We ran LDA on GeSi<sub>3</sub> [No. 42] (biaxial ε<sub>∥</sub> = +2%, (100) plane) and found that its average volume per atom is 22 Å3/atom.

We ran PET-OMAD-S (machine-learned potential) on Sc<sub>3</sub>In<sub>2</sub>GaN<sub>6</sub> [No. 12] and found that its average volume per atom is 11 Å3/atom.

We ran optB88-vdW on ScGaN<sub>2</sub> [No. 166] and found that its average volume per atom is 11 Å3/atom.

We ran PET-MAD-S 1.6 (machine-learned potential) on Tl<sub>2</sub>SnPbI<sub>6</sub> [No. 123] and found that its average volume per atom is 48 Å3/atom.

Experimentally, Sn (Fd-3m) has a volume of 34.19 Å³/atom (diffraction). We ran PBEsol on α-Sn [Fd-3m] and found that its average volume per atom is 35 Å3/atom.

We ran PET-MAD-S 1.6 (machine-learned potential) on TiSn<sub>2</sub>Si<sub>3</sub>O<sub>12</sub> [No. 3] (biaxial ε<sub>∥</sub> = +1%, (100) plane) and found that its average volume per atom is 15 Å3/atom.

We ran LDA on Sn<sub>4</sub>Ge<sub>7</sub>Si [No. 156] (biaxial ε<sub>∥</sub> = +1.6%, (0001) plane) and found that its average volume per atom is 26 Å3/atom.

When AuIn<sub>2</sub>Sb<sub>2</sub> [No. 15] is calculated with PBEsol, the average volume per atom is 24 Å3/atom.

When Li<sub>3</sub>PS<sub>4</sub> [No. 121] is calculated with MACE-MPA-0 (machine-learned potential), the average volume per atom is 20 Å3/atom.

We ran PBEsol on K2TiO3 [Immm] and found that its average volume per atom is 13 Å3/atom.

When Si2C3 [I-4m2] (+2.4% uniaxial strain along [001]) is calculated with LDA, the average volume per atom is 9 Å3/atom.

When Sc<sub>6</sub>CoTe<sub>2</sub> [No. 189] is calculated with PBEsol, the average volume per atom is 21 Å3/atom.

We ran MACE-MPA-0 (machine-learned potential) on Ta<sub>2</sub>NbCN<sub>2</sub> [No. 6] and found that its average volume per atom is 12 Å3/atom.

When KLuHf<sub>2</sub>Se<sub>6</sub> [No. 38] is calculated with PBEsol, the average volume per atom is 28 Å3/atom.

We ran PBE on InScO<sub>3</sub> [No. 155] and found that its average volume per atom is 13 Å3/atom.

We ran MACE-MPA-0 (machine-learned potential) on AuBO<sub>2</sub> [No. 166] and found that its average volume per atom is 9 Å3/atom.

We ran MACE-MPA-0 (machine-learned potential) on CuCd<sub>4</sub>Sb<sub>3</sub> [No. 187] (pressure: 1 GPa) and found that its average volume per atom is 25 Å3/atom.

When Ta<sub>5</sub>P<sub>6</sub> [No. 193] is calculated with PBEsol, the average volume per atom is 16 Å3/atom.

We ran PBEsol on Mn<sub>3</sub>Ni<sub>3</sub>Sn<sub>2</sub> [No. 38] (biaxial ε<sub>∥</sub> = +1.2%, (001) plane) and found that its average volume per atom is 13 Å3/atom.

We ran PBEsol on InAlO<sub>3</sub> [No. 194] (biaxial ε<sub>∥</sub> = -2%, (0001) plane) and found that its average volume per atom is 11 Å3/atom.

When RbNbO3 (Amm2) is measured, the volume is 13.63 Å³/atom (300 K, diffraction). We ran PET-MAD-S 1.6 (machine-learned potential) on perovskite-type RbNbO<sub>3</sub> [No. 38] and found that its average volume per atom is 14 Å3/atom.

When Na<sub>3</sub>AsS<sub>4</sub> [No. 114] (biaxial ε<sub>∥</sub> = +1.2%, (100) plane) is calculated with PBE+D3(BJ), the average volume per atom is 21 Å3/atom.

We ran PBEsol on La<sub>2</sub>FeAlO<sub>6</sub> [No. 123] and found that its average volume per atom is 11 Å3/atom.

When ZrHfO<sub>4</sub> [No. 119] is calculated with PBEsol, the average volume per atom is 14 Å3/atom.